Within MACE-MPA-0 (machine-learned potential), RuWMoO8 [Cm, #8] is found to have a volume of 14.0 Å3/atom.
Within SevenNet-l3i5 (machine-learned potential), Ba2NiO2F2 [I4/mmm, #139] is found to have a volume of 17.8 Å3/atom.
Within HSE06 hybrid DFT, LaYCo2CSi2 [Cm, #8] is found to have a volume of 16.1 Å3/atom.
Within PET-OMat-S (machine-learned potential), A15 Cr3Pt (+1.5% biaxial strain in the (111) plane) is found to have a volume of 13.5 Å3/atom. In the lab, unstrained Cr3Pt (Pm-3n) shows a volume of 13.03 Å³/atom (diffraction).